crystal	symmetry	system	theory	work function [eV]	experiment
cobalt aluminide	R-3m	(10-10) face, thickness t = 4.7 Å	PBEsol	4.20	-
rock-salt titanium carbide	Fm-3m	(001) face, thickness t = 10.7 Å	revPBE	4.43	work function = 3.8 eV ((001) face, experiment quoted from Oshima et al.)
MnPTe3	-	substitutional germanium impurity at the phosphorus site in a sheet, substitution level 1/6	PBE	4.53	-
tetragonal lanthanum dicarbide	-	(100) face, thickness t = 3.9 Å	PBEsol	3.14	-
Sn3Se2Te	P-3m1	(11-20) face, thickness t = 6.5 Å	revTPSS	4.18	-
copper	-	(001) slab, thickness ~7 Å, Sb replacing the outermost Cu atoms	PBEsol	3.10	-
HfSnS2Se2	P2/m	sheet, 4 layers	LDA	6.13	-
Zr2NbCN2	Imm2	(010) face, thickness t = 6.8 Å	r2SCAN	2.71	-
O3-sodium cobalt oxide	R-3m	(11-20) face, thickness t = 4.4 Å	PW91	3.53	-
LiSr2Ge3	Pnnm	(010) face, thickness t = 17.6 Å	PBE	2.05	-
PtSeTe	P3m1	(11-20) surface, 5.9 Å film	PBE	5.08	-
tungsten ditelluride	-	substitutional bismuth impurity at the tungsten site in a sheet, with 25% bismuth and -0.75% equibiaxial strain in the sheet plane	PBE	4.37	-